Simulation summary

r²SCAN gives ZrLa2PbO7 in No. 74 a formation energy per atom of -3.06 eV per atom. r²SCAN predicts that ordered Mg0.5Zn0.5O in No. 33 has a net magnetic moment μ of 0.00 μ_B/atom. r²SCAN gives a (10-1) slab of Al2HgLi2S5 in No. 5 a surface energy per unit area of 0.58 J/m². r²SCAN predicts that the (001) surface of chopinite Mg3(PO4)2 in P21/c has an E_vac − E_VBM of 8.28 eV. r²SCAN gives NaInGe2N4 in Pc a B_0 of 146 GPa. Measurements on SrGeO3 (C2/c) find a volume of 15.91 Å³/atom (293 K, diffraction). HSEsol gives SrGeO3 in No. 2 a volume of 15.9 Å³ per atom. r²SCAN predicts that IrPdNi2O8 in No. 35 has a largest local moment of 0.97 Bohr magnetons, a volume magnetization μ_0M of 0.25 T, an abs((N_↑ − N_↓)/(N_↑ + N_↓)) at E_F of 49 % and an E(lowest non-FM order) − E(FM) of 7 meV per magnetic atom. r²SCAN gives a (20-1) slab of TaNd3N4 in No. 15 (remark: on (20−1), N next to Nd, H to N) an adsorption energy ΔE_ads of NH3 dissociated into neighboring fragments, calculated with r2SCAN of -1.25 eV. r²SCAN gives RuHf15O32 in No. 1 (no spin) a density of 9.94 g/cm^3 and an atomization energy per atom of 7.61 eV per atom. r²SCAN predicts that Na14Li in I4/m has a computed VBM–CBM gap of 0.00 eV. r²SCAN predicts that Mg4Ti3N6 in R-3m has a formation energy per atom of -1.43 eV per atom. HSE06 predicts that RbCoO2 in I-42d has a computed VBM–CBM gap of 2.84 eV.